First-principles data

Task: estimate the PET-OMat-S (machine-learned potential) result for AuNb2C in P6_3/mmc (remark: without LO-TO splitting).
Answer: top zone-centre optical mode 640 cm^-1

Q: What does DFT-r2SCAN give for Ti3CN2 in Immm?
A: The dimensionless electron–phonon coupling λel-ph is 0.534 and the electron mean free path λ (300 K) is 5.646 nm.

Task: estimate the MACE-MPA-0 (machine-learned potential) result for Pt8Mn in I4/mmm (+6.75% shear strain between [100] and [001]).
Answer: lowest optical-branch frequency at the BZ center (negative for an imaginary mode) 75.31 cm^-1

Q: What does DD-RSH-CAM give for InB3N4 in Cm (+1% biaxial strain in the (001) plane)?
A: The calculated Eg^dir is 2.316 eV.

Q: What does DFT-HSE06 give for AgLi3Br3I in Cm?
A: The lowest optical-branch frequency at the BZ center (negative for an imaginary mode) is 40.81 cm^-1.

When GaAl2N3 (alloy, P63mc) is measured, the band gap is 4.87 eV (film, optical transmittance and reflectance).
Task: estimate the MN12-SX result for GaAl2N3 in Immm (-2.4% uniaxial strain along [010], other dimensions held).
Answer: calculated bandgap 4.74 eV

Task: estimate the DFT (LDA) result for ordered Si0.5Sn0.5 in R-3m.
Answer: volume 26.0 Å^3/atom

Task: estimate the DFT-r2SCAN result for KCs2BP2 in I4/mmm.
Answer: formation energy from the elements -0.35 eV/atom

Experiment gives CdO (Fm-3m) an optical gap of 2.1 eV (mostly optical data, may exceed electronic gap).
Q: What does DFT-HSE06 give for wurtzite cadmium oxide?
A: The calculated bandgap is 1.10 eV.

When GaSb (F-43m) is measured, the band gap is 0.81 eV (zincblende, 4 K).
Q: What does DFT-HSE06 give for zinc-blende GaSb in F-43m?
A: The calculated Eg^dir is 0.681 eV.

Task: estimate the DFT-HSE06 result for AlPt2Lu2 in Immm (on the lattice of Lu2Ni2Al).
Answer: density of electronic states g(E) within roughly 0.2 eV on either side of the Fermi level 0.400 states/eV per atom

Task: estimate the DFT-r2SCAN result for Ag3Ga in P-6m2.
Answer: volume 17.0 Å^3/atom

Q: What does DFT-PBEsol give for AlInBeTe3Se in P1?
A: The volume is 28.4 Å^3/atom.

Task: estimate the DFT-r2SCAN result for TiCo2In in Fm-3m (remark: doubtful).
Answer: volumetric mass density 8.411 g/cm³, average nearest-neighbor distance 2.620 angstrom, unit cell dimension a 6.051 angstrom and Ti-site bond length averaged over the 8 nearest neighbours 2.620 angstrom

Task: estimate the DFT-r2SCAN result for ordered Zn0.5Cd0.5Se0.75Te0.25 in Pm.
Answer: formation energy from the elements -0.68 eV/atom

Task: estimate the DFT-HSE06 result for NiRh5 in P4/mmm (-1% uniaxial strain along [001]) (remark: without LO-TO splitting).
Answer: top zone-centre optical mode 281 cm^-1